With r2SCAN+rVV10, we obtain for orthorhombic Se1 Si2 (Cmcm, #63) a volume of 22.8 Å^3/atom.

Calculations on LiYF4 (I41/a) with SevenNet-l3i5 (machine-learned potential) yield a volume of 12.5 Å^3/atom. When it is measured, the volume is 11.93 Å³/atom (diffraction).

With PET-OMAD-S (machine-learned potential), we obtain for hexagonal Ge2 P1 Ti3 Zr3 (P6̄2m, #189) a volume of 17.1 Å^3/atom.

Calculations on metallic silver with EAM (force field) yield a volume of 17.1 Å^3/atom. Measurements on Ag (Fm-3m) find a volume of 17.05 Å³/atom (293 K, diffraction).

Calculations on trigonal Fe1 K1 Mo2 O8 (P3̄m1, #164) with HSE06 yield a volume of 17.0 Å^3/atom.

With r2SCAN+rVV10, we obtain for trigonal Ag4 Al1 Ga1 (P321, #150) a volume of 16.3 Å^3/atom.

Calculations on orthorhombic Ag1 O7 S2 Ta1 (Cmcm, #63) with HSE06+D3 yield a volume of 14.2 Å^3/atom.

Calculations on hexagonal Be1 Na1 P1 (P6₃/mmc, #194) with HSE06 yield a volume of 17.1 Å^3/atom.